Simulation summary

Calculations on ScInS2 [P6_3/mmc, #194] (biaxial ε∥ = -1%, (10-10) plane) with PET-OMAD-S (machine-learned potential) yield a volume per atom of 21 Å^3/atom.

With WC, we obtain for Ba4PbSeI2 [P2/m, #10] (biaxial ε∥ = -4.5%, (001) plane) a volume per atom of 40 Å^3/atom.

Calculations on Se [Pm-3m] with PBEsol yield a volume per atom of 22 Å^3/atom. As measured, Se (P21/c) has a volume of 28.47 Å³/atom (173 K, diffraction).

Calculations on AlGaNb2O8 [Cm, #8] with PET-MAD-S 1.6+D3(BJ) (machine-learned potential) yield a volume per atom of 12 Å^3/atom.